Calculated properties

crystal; space group; case; experimental value; method; remark; result
In₃AlPNSb₂; #6; -; -; DFT-PBEsol; -; bulk modulus K 61 GPa
NiF₃; #221; in the TiF₃ lattice; -; DFT-r2SCAN; doubtful; net magnetization 0.3 μB per atom
Co2FeGa; P4/mmm; -; -; DFT-r2SCAN; -; "near-Fermi-level density of states (DOS, window half-width ≈ 0.4 eV) 0.563 states/eV per atom; spin polarisation in the vicinity of the Fermi level -26.70 %; largest local magnetic moment (spin contribution) 2.990 μ_B"
Zn₃S₂Te; #119; +1.2% biaxial strain parallel to (001); -; PET-OMat-S (machine-learned potential); -; volume 23 Å³ per atom
SnGe6Pb; R3m; -; -; DFT-PBEsol; -; frequency of the lowest Γ-point optical mode (negative values denote imaginary frequencies) 19.33 cm⁻¹
Sr₂YAgSe₄; #10; -; -; DFT-PBEsol; -; bulk modulus K 56 GPa
Ca₃LaFe₄C₄; #107; -0.5% biaxial strain parallel to (100); -; MS-B86bl; -; near-Fermi-level density of states (DOS, window half-width ≈ 0.4 eV) 0.722 states/eV per atom
Cd₄Zn₄S₇Se; #156; -; -; PET-OMat-S+D3(BJ) (machine-learned potential); -; ΔHf -0.7 eV/atom
RuWN; #74; -; -; BEEF-vdW; -; near-Fermi-level density of states (DOS, window half-width ≈ 0.2 eV) 0.653 states/eV per atom
CaCu2SiSe4; I-42m; -; -; DFT-HSE06; -; "C13 46.59 GPa; C33 45.12 GPa; C44 22.68 GPa; polycrystalline Poisson's ratio ν (Hill average) 0.373; longitudinal acoustic velocity (polycrystalline average) 3.935 km s⁻¹; isotropic aggregate VS 1.773 km s⁻¹"
AgInTe₂; #115; -; AgInTe2 (I-42d): volume = 33.02 Å³/atom (diffraction); LAK; -; volume 36 Å³ per atom
IrRhPt₁₀; #139; P = 3 GPa; -; SG4; -; volume 15 Å³ per atom